DFT results

* PdSnS [Pca21]: MS0 calculated max. energy gap near EF 0.250 eV, calculated HOMO-LUMO energy gap ΔEHL 0.250 eV
* magnesium metagermanate ilmenite: DD-r2SCANH calculated max. energy gap near EF 7.696 eV, calculated HOMO-LUMO energy gap ΔEHL 7.696 eV [observed: MgGeO3 (Pbca): optical gap 5.68 eV (polycrystal, 295 K, diffuse reflectance)]
* cubic spinel cadmium indate: HSE calculated max. energy gap near EF 2.543 eV, calculated HOMO-LUMO energy gap ΔEHL 2.543 eV
* La3NTe3 [No. 12]: HISS calculated max. energy gap near EF 2.069 eV, calculated HOMO-LUMO energy gap ΔEHL 2.069 eV
* Ba2MgF6 [No. 164]: LC-ωPBE calculated max. energy gap near EF 15.31 eV, calculated HOMO-LUMO energy gap ΔEHL 15.31 eV
* zinc silicon nitride [No. 122]: HSE calculated max. energy gap near EF 4.602 eV, calculated HOMO-LUMO energy gap ΔEHL 4.602 eV
* SnGe3Se8 [C2]: HSE calculated max. energy gap near EF 2.538 eV, calculated HOMO-LUMO energy gap ΔEHL 2.538 eV
* Ba3CaTe4 [P2/c], Se substituting for Te (next to 4 Ba and 2 Ca), 6.25% Se: HSE calculated max. energy gap near EF 2.308 eV, calculated HOMO-LUMO energy gap ΔEHL 2.308 eV
* cesium strontium fluoride [No. 167], K_Cs center, 1 in 6: PBE0 calculated max. energy gap near EF 9.085 eV, calculated HOMO-LUMO energy gap ΔEHL 9.085 eV
* AlBN2 [No. 156], Ge_B center, 1 in 9: GGA-PBEsol calculated max. energy gap near EF 2.009 eV, calculated HOMO-LUMO energy gap ΔEHL 0.073 eV
* ilmenite-type zinc metastannate [No. 148], Co_Sn center, 1 in 8: DD-RSH-CAM (remark: doubtful) calculated max. energy gap near EF 4.594 eV [observed: undoped ZnSnO3 (R-3): optical gap 3.7 eV (at an unstated temperature, by optical absorption)]
* Sn2Ge3Si7 [No. 8], Ga_Ge center (next to 2 Ge and 2 Si), 1 in 9: HSE calculated max. energy gap near EF 0.644 eV, calculated HOMO-LUMO energy gap ΔEHL 0.000 eV